According to HSE06@PBE, the (010) monoclinic ordered In0.5Ga0.25Al0.25P surface [Cm] (4.0-Å-thick slab) has an electron affinity of 3.5 eV.

According to LDA, Sb substituting for Ge (site 1 of 3) in SnSi2Ge3 [P3m1] (1 in 12) has a density of states within about 0.4 eV of the Fermi level of 0.165 states/eV per atom.

According to r2SCAN, Cl(O) (4-fold site) in alpha-lithium metaborate (substitution level 1/16) has a computed widest gap near the Fermi level of 2.552 eV and a computed gap between filled and empty levels of 2.074 eV. As measured, undoped LiBO2 (P21/c) has an optical gap of 7.56 eV (vacuum-UV transmission cutoff).

According to PBE, the (100) surface of LaNi2P2 [I4/mmm] (8.0 Å film) has a work function of 3.9 eV.